Calculated properties

Task: estimate the r2SCAN result for TlCdF3 (Amm2).
Answer: volume 17 Å³/atom

Experiment gives KAg2SbS4 (I-42m) a volume of 25.01 Å³/atom (diffraction).
Task: estimate the HSEsol result for KAg2SbS4 (I-42m, tetragonal).
Answer: volume 25 Å³/atom

Q: What does r2SCAN give for PdCu2Au2 (I4/mmm, tetragonal)?
A: The volume is 15 Å³/atom.

Task: estimate the r2SCAN result for CaCuO2 (Cmcm).
Answer: volume 12 Å³/atom